{"formula": "cubic Ga1 O1 Ti3", "sg": "No. 221", "xc": "r2SCAN+rVV10", "remark": "the magnetic order is undecided", "largest atomic moment [μB]": 0.54, "magnetisation [T]": 0.47, "size of the spin polarisation at Fermi level [%]": 22, "lead of parallel spins over the best other order [meV per magnetic atom]": 7}
{"formula": "mitrofanovite Pt3Te4", "xc": "r2SCAN+D4", "volume [Å³ per atom]": 23.8, "measured": "volume 23.21 Å³/atom (diffraction)"}